Formula & Space group & Method & Remark & Highest phonon wavenumber at q = 0 (without LO–TO splitting) [1/cm] & experimental value \\
\hline
rhombohedral In4GaAs4P & R3m & GFN1-xTB (tight binding) & without LO-TO splitting & 322 & - \\
Fe2IrCo2NiGa2 & P-4m2 & PBEsol & without LO-TO splitting & 275 & - \\
tetragonal Mn-Co-Pd compound Mn4Co3Pd & P4/mmm & r2SCAN & without LO-TO splitting & 313 & - \\
trigonal cobalt aluminum silicide (Co2Al2Si) & P-3m1 & PBEsol & without LO-TO splitting & 394 & - \\
MgCdZnSe3 & P63mc & MACE-MPA-0 (machine-learned potential) & without LO-TO splitting & 294 & - \\
NaCl-type InP & - & r2SCAN & without LO-TO splitting & 155 & InP (zincblende, F-43m): highest zone-centre phonon = 308.2 cm⁻¹ (4.2 K, quoted from earlier work) \\
tetragonal Mg3SeTe2 & I-4m2 & LDA & without LO-TO splitting & 310 & - \\
Cu6AgAuZn4 & I4/mmm & PBEsol & without LO-TO splitting & 230 & - \\
Ag2CuSn2 & I4mm & PBEsol & without LO-TO splitting & 164 & - \\
WNb3C2N2 & P3m1 & BEEF-vdW & without LO-TO splitting & 700 & - \\
tetragonal Co-Ni compound Co4Ni5 & I4/mmm & EAM (force field) & without LO-TO splitting & 274 & - \\
tetragonal Sr-Pd-Cd-Bi compound Sr2Pd3CdBi4 & P-4m2 & PET-MAD-S 1.6 (machine-learned potential) & without LO-TO splitting & 160 & - \\
Ba2CaUO6 & Fm-3m & PBEsol & without LO-TO splitting & 771 & - \\
monoclinic Ba-Zn-Sn compound Ba2Zn2Sn & C2/c & PBEsol & without LO-TO splitting & 135 & - \\
AgNi2AlTe4 & I-42m & PBEsol & without LO-TO splitting & 303 & - \\
tetragonal silver cadmium aluminum telluride (AgCd2AlTe4) & I-42m & MACE-MPA-0+D3(BJ) (machine-learned potential) & without LO-TO splitting & 287 & - \\